Simulation summary

PBE predicts that the (11-20) surface of GaAl4PAs4 (space group R3m) (6.0 Å film) has a VBM depth below vacuum of 5.35 eV.
PBE gives a (112̄0)-oriented surface of CGeSi₆ (space group P3m1, no. 156) (d_slab = 9.2 Å) a VBM depth below vacuum of 4.93 eV.
LDA predicts that a (112̄0)-oriented surface of BeGeAs₂ (space group R3m, no. 160) (d_slab = 3.8 Å) has a VBM depth below vacuum of 5.52 eV.
r2SCAN predicts that a (112̄0)-oriented surface of β-potassium bismuth sulfide (d_slab = 8.2 Å) has a VBM depth below vacuum of 4.55 eV.
HSEsol gives a (001)-oriented surface of B1 zinc oxide (d_slab = 4.3 Å) a VBM depth below vacuum of 6.25 eV. When ZnO (P63mc) is measured, the ionisation energy is 7.47 eV.
LDA gives the (100) surface of Pb5Se3Te2 (space group C2/m) (12.7 Å film) a VBM depth below vacuum of 5.04 eV.
PBEsol predicts that a (101̄0)-oriented surface of Pb₃SeTe₂ (space group P3̄m1, no. 164) (d_slab = 7.8 Å) has a VBM depth below vacuum of 4.70 eV.
WC gives a sheet of Ge4H a VBM depth below vacuum of 4.25 eV.
HSE06+D3(BJ) gives a sheet of indium monotelluride a VBM depth below vacuum of 5.80 eV.
LDA predicts that the (100) surface of rutile SnO2 (space group P42/mnm) (11.9 Å film) has a VBM depth below vacuum of 8.35 eV. In the lab, SnO2 (P42/mnm) shows an ionisation energy of 7.9 eV.
PBE gives the (11-20) surface of Mg2SSe (space group P3m1) (10.3 Å film) a VBM depth below vacuum of 6.22 eV.
HSE06@PBE predicts that a sheet of HfZrS₄ (space group P2/m, no. 10) (number of layers: 1) has a VBM depth below vacuum of 6.91 eV.
PBEsol predicts that a sheet of Bi₃SbSe₃Te₃ (remark: doubtful) has a VBM depth below vacuum of 5.72 eV.
HSE06@PBE gives a sheet of Ge₂SSe (space group Pmc2₁, no. 26) (2L) (remark: doubtful) a VBM depth below vacuum of 4.91 eV. When Ge2SSe (alloy, Pnma) is measured, the ionisation energy is 5.6 eV (XPS).
r2SCAN+rVV10 gives the (010) surface of ScAlN2 (space group Pna21) (6.8 Å film) a VBM depth below vacuum of 4.78 eV.
PBE+D3 predicts that the (11-20) surface of wurtzite AlN (space group P63mc) (9.4 Å film) has a VBM depth below vacuum of 5.79 eV. Experimentally, AlN (P63mc) has an ionisation energy of 9.5 eV (air-exposed epitaxial film, unchanged after sputter and anneal, synchrotron ARUPS).
PBEsol gives a (101̄0)-oriented surface of InGaAl₂O₆ (space group P3̄m1, no. 164) (d_slab = 5.5 Å) a VBM depth below vacuum of 6.34 eV.
LDA predicts that the (110) surface of InAlN2 (space group I-42d) (8.2 Å film) has a VBM depth below vacuum of 5.51 eV.
PBE gives a (100)-oriented surface of MgHg₂Te₃ (space group I4̄m2, no. 119) (d_slab = 6.9 Å) a VBM depth below vacuum of 5.06 eV.
PBE gives a (100)-oriented surface of AlB₂N₃ (space group Imm2, no. 44) (d_slab = 5.5 Å) a VBM depth below vacuum of 5.74 eV.
HSE06@PBE gives a (010)-oriented surface of InGaS₃ (space group Cm, no. 8) (d_slab = 3.8 Å) a VBM depth below vacuum of 6.93 eV.
r2SCAN gives a (100)-oriented surface of zhangpeishanite (BaFCl) (d_slab = 4.3 Å) a VBM depth below vacuum of 7.50 eV.
PBE predicts that the (100) surface of MgTa2O6 (space group P42/mnm) (7.2 Å film) has a VBM depth below vacuum of 7.97 eV.
HSE06@PBE predicts that a (112̄0)-oriented surface of KYS₂ (space group R3̄m, no. 166) (d_slab = 4.1 Å) has a VBM depth below vacuum of 6.02 eV.
PBEsol predicts that a (110)-oriented surface of YScInN₃ (space group I4mm, no. 107) (d_slab = 7.0 Å) has a VBM depth below vacuum of 3.75 eV.
PBEsol gives the (11-20) surface of 15R-ZnS (space group R3m) (5.7 Å film) a VBM depth below vacuum of 6.13 eV. Experiment gives ZnS (phase not stated) an ionisation energy of 7.5 eV.
HSE06@PBE predicts that a (112̄0)-oriented surface of w-boron nitride (space group P6₃mc, no. 186) (d_slab = 6.4 Å) has a VBM depth below vacuum of 7.36 eV.
LDA gives a sheet of GeSb2STe3 (remark: doubtful) a VBM depth below vacuum of 5.12 eV.
r2SCAN+D3(BJ) predicts that a (112̄0)-oriented surface of Al₃PAs₂ (space group P3m1, no. 156) (d_slab = 8.0 Å) has a VBM depth below vacuum of 5.77 eV.
PBE0+D3(BJ) gives a (010)-oriented surface of GeSiO₄ (space group P2₁/c, no. 14) (d_slab = 8.7 Å) a VBM depth below vacuum of 10.16 eV.
PBEsol+D3(BJ) predicts that a (110)-oriented surface of 3C-silicon carbide (space group F4̄3m, no. 216) (hydrogen-terminated film, 9.3 Å thick) has a VBM depth below vacuum of 5.08 eV.
PBEsol gives a (010)-oriented surface of NiVTe₄ (space group P2₁/m, no. 11) (d_slab = 3.6 Å) a VBM depth below vacuum of 5.04 eV.